Pd8Sn [I4/mmm], (110) facet, 5.9 Å slab by HSE06 → work function 4.9 eV
SrNiCu2 [R3m], neutral Ni vacancy, 32-atom cell, from the pure elements by PET-OMat-S (machine-learned potential) → formation energy 0.6 eV
PbAt2 [R-3m], free-standing 2D crystal, 1-layer by r²SCAN+rVV10 → nearest-neighbor distance averaged over all atoms 3.317 Å, thickness excluding van der Waals radii 3.952 Å, cell length a 4.614 Å
TiTe [P4/nmm] by rVV10 → atomic volume 23 Å^3/atom [experiment: TiTe (P63/mmc): volume = 20.34 Å³/atom (diffraction)]